W4CrGaB2 (I4/mcm, tetragonal); r²SCAN; E_f -0.19 eV/atom
Li3Mn2Sn2S8 (P2, monoclinic); r²SCAN; E_f -0.92 eV/atom
Tl2Mg(CO3)2 (R-3, rhombohedral); r²SCAN+rVV10; E_f -1.70 eV/atom
RbPtH (Cmcm, orthorhombic); r²SCAN; E_f -0.31 eV/atom
Tl2NiMnO6 (Fm-3m, cubic); PBE; E_f -0.73 eV/atom
Li8LaAl4 (I4/mmm, tetragonal); PBE; E_f -0.15 eV/atom
DyMoO4Cl (C2/m, monoclinic); r²SCAN; E_f -2.75 eV/atom
AuTeI (P21/c); PBE; E_f -0.14 eV/atom
NaCaCrF6 (P312, trigonal); r²SCAN+U; E_f -3.46 eV/atom
NaBiS2 (C2/c, monoclinic); PBE; E_f -0.74 eV/atom
CsPO3 (Cmc2_1, orthorhombic); PBE; E_f -2.25 eV/atom; vs experiment: CsPO3 (P21/c): formation enthalpy = -1241 kJ/mol (298.15 K, National Bureau of Standards evaluation)
La5CAs3 (P6_3/mcm, hexagonal), non-spin-polarized; r²SCAN; E_f -1.23 eV/atom
KCoCl3 (Pm-3m, cubic); r²SCAN+rVV10; E_f -1.51 eV/atom
CsBe2GeAs3 (Ama2, orthorhombic); r²SCAN; E_f -0.32 eV/atom
ZrSiO (P4/nmm, tetragonal); PBE; E_f -1.78 eV/atom
LaSeI (R-3m, rhombohedral); PBE; E_f -1.83 eV/atom
Au4Al (P2_13, cubic); PBE; E_f -0.22 eV/atom
ZnAl2SnN4 (I-42m, tetragonal); r²SCAN; E_f -0.83 eV/atom
CuZn2AlPo4 (I-42m); r²SCAN+rVV10; E_f -0.19 eV/atom
Fe3V3Mo2O18 (P2_1/m, monoclinic); r²SCAN+U; E_f -2.00 eV/atom
SrCoF4 (C2/c, monoclinic); PBE+U; E_f -3.28 eV/atom
FeAsSe (P2_1/c, monoclinic); r²SCAN; E_f -0.20 eV/atom
Li2MgCdAs2 (P-4m2, tetragonal); r²SCANh; E_f -0.76 eV/atom
Cs2CaMgBi2 (P-4m2, tetragonal); r²SCAN+rVV10; E_f -0.78 eV/atom
Au4P2S6 (P-1); optB86b-vdW; E_f -0.09 eV/atom
KBiCu2O4 (P4/mmm, tetragonal); r²SCAN+rVV10; E_f -1.09 eV/atom
Lu5Fe2O12 (C2, monoclinic); r²SCAN+U; E_f -3.05 eV/atom
PaTaN3 (Pnma, orthorhombic); r²SCAN; E_f -1.48 eV/atom
FeTiF7 (Imma, orthorhombic); r²SCAN+U; E_f -3.12 eV/atom
PbMg6O8 (Cmmm, orthorhombic); r²SCAN; E_f -2.47 eV/atom
Hf2GeO6 (P321, trigonal); HSE06; E_f -2.96 eV/atom
ZnSeS (P2_13, cubic); HSEsol; E_f -0.49 eV/atom